Simulation summary

Cr5SiB2 [I4/mcm] was studied in DFT-r2SCAN, where its atomic volume equals 10 Å3/atom.

Within DFT-r2SCAN, triclinic Sr3Ga2O6 [P1, #1] is found to have an atomic volume of 16 Å3/atom.

monoclinic Sr6Y2Al4O15 [C2, #5] was studied in DFT-r2SCAN, where its atomic volume equals 14 Å3/atom.

Within DFT-r2SCAN, arsenolite (As4O6) [Fd-3m] is found to have an atomic volume of 18 Å3/atom. In the lab, it shows a volume of 16.97 Å³/atom (295 K, diffraction).

monoclinic Ni15FeSi8O32 [C2/m, #12] was studied in DFT-HSE06, where its atomic volume equals 9 Å3/atom.

tetragonal Ag2GaAlTe4 [I-4, #82] was studied in DFT-HSE06, where its atomic volume equals 31 Å3/atom.

Within r2SCAN+rVV10, cubic SrSiO3 [Pm-3m, #221] is found to have an atomic volume of 10 Å3/atom. Experiment gives SrSiO3 (C2/c) a volume of 14.92 Å³/atom (293 K, diffraction).

Within r2SCAN+rVV10, tetragonal La2CdO2Se2 [P42/nmc, #137] is found to have an atomic volume of 22 Å3/atom.

Within HSE06+D3, tetragonal Ga4GeSb2Te [I-42m, #121] is found to have an atomic volume of 27 Å3/atom.

Within DFT-r2SCAN, tetragonal Nb3Ga2 [P4/mbm, #127] (NSP calculation) is found to have an atomic volume of 17 Å3/atom. Experimentally, Nb3Ga2 (P4/mbm) has a volume of 16.77 Å³/atom (diffraction).

monoclinic Zr9O2N4 [C2/m, #12] was studied in DFT-r2SCAN, where its atomic volume equals 14 Å3/atom.

hexagonal Zr6CoSb2 [P-62m, #189] was studied in DFT-r2SCAN, where its atomic volume equals 21 Å3/atom.

Within optB86b-vdW, orthorhombic CaPb2O2Br2 [Pnma, #62] is found to have an atomic volume of 25 Å3/atom.

Within r2SCAN+rVV10, hexagonal YbIn2 [P63/mmc, #194] is found to have an atomic volume of 26 Å3/atom.

trigonal Ba17SrCa9O27 [P3m1, #156] was studied in PBE0, where its atomic volume equals 18 Å3/atom.

hexagonal AcMg6Au4 [P-6m2, #187] was studied in DFT-r2SCAN, where its atomic volume equals 21 Å3/atom.

Within r2SCAN+rVV10, Mg(HSeO3)2 [P21/c] is found to have an atomic volume of 12 Å3/atom.

Within DFT-r2SCAN, orthorhombic Dy2Ni2Zn [Cmmm, #65] is found to have an atomic volume of 19 Å3/atom.

tetragonal AuZn4 [I4/m, #87] was studied in DFT-r2SCAN, where its atomic volume equals 15 Å3/atom.

Within DFT-r2SCAN, rhombohedral ZnMn3O7 [R-3, #148] is found to have an atomic volume of 11 Å3/atom.

Sr2MgTeO6 [C2/m] was studied in DFT-r2SCAN, where its atomic volume equals 12 Å3/atom.

columbite-type CdNb2O6 was studied in r2SCAN+rVV10, where its atomic volume equals 12 Å3/atom.

tetragonal RuCd8In15Ge8As32 [I-4, #82] was studied in r2SCAN+rVV10, where its atomic volume equals 26 Å3/atom.

rhombohedral BiSc16Ge15O56 [R-3m, #166] was studied in DFT-r2SCAN, where its atomic volume equals 10 Å3/atom.

rhombohedral ordered Mg0.75Zn0.25O [R-3m, #166] was studied in DFT-r2SCAN, where its atomic volume equals 9 Å3/atom.

triclinic Ca7Mg(O2)8 [P1, #1] was studied in r2SCAN0, where its atomic volume equals 12 Å3/atom.

monoclinic Mg5Cd2In5 [C2/m, #12] was studied in DFT-r2SCAN, where its atomic volume equals 23 Å3/atom.

Within DFT-r2SCAN, NpTi2O6 [C2/m] is found to have an atomic volume of 12 Å3/atom.

orthorhombic SrLaInO4 [Pca21, #29] was studied in DFT-r2SCAN, where its atomic volume equals 16 Å3/atom.

Within DFT-r2SCAN, V3Ru4Si [Im-3m] is found to have an atomic volume of 13 Å3/atom.

C15 LaIr2 was studied in DFT-r2SCAN, where its atomic volume equals 19 Å3/atom. In the lab, it shows a volume of 18.92 Å³/atom (diffraction).

monoclinic RhPt2Bi4 [C2/m, #12] was studied in DFT-r2SCAN, where its atomic volume equals 24 Å3/atom.